DFT results

When ordered Mg0.25Cd0.75S (C2/m, monoclinic) is calculated with r2SCAN+rVV10+SOC, the average volume per atom is 19.4 Å³/atom.

In the lab, NaMgPO4 (P212121) at ambient pressure shows a volume of 10.93 Å³/atom (293 K, diffraction). When NaMgPO4 (I-4, tetragonal) (external pressure of 20 GPa) is calculated with optB86b-vdW, the average volume per atom is 11.0 Å³/atom.

When ZnCdSn3O8 (zinc cadmium tin oxide) (Cm, monoclinic) is calculated with HISS, the maximum phonon frequency at Γ (simulation cell) is 712.0 1/cm.

When the Ti-Rh-Ag compound TiRhAg2 (I4/mmm, tetragonal) (external pressure of 4.5 GPa) is calculated with PET-OMat-S (machine-learned potential), the average volume per atom is 15.5 Å³/atom.

We ran DFT (PBEsol) on Pb4SnSTe4 (R-3m, rhombohedral) (+2% equibiaxial strain in (10-10), other strain components zero) and found that its total energy per atom referenced to zero strain is 8.334 meV/atom and its average in-plane stress (tensile positive) is 2.034 GPa.

When AlS (P63/mmc) (at 6 GPa) is calculated with HSE06+D3, the calculated direct band gap is 2.999 eV.

When Sr2TeH2 (I4/mmm) is calculated with DFT (LDA), the electron effective mass is 0.37 m_e.

We ran PET-OMAD-S (machine-learned potential) on Mg4SnSe2Te3 (R3m, rhombohedral) and found that its single-crystal elastic constant C44 is 35.29 GPa, its ν_H is 0.260, its polycrystalline longitudinal sound velocity is 4.225 km/s, its polycrystalline shear wave velocity is 2.407 km/s and its Debye temperature from elastic constants is 274.3 K.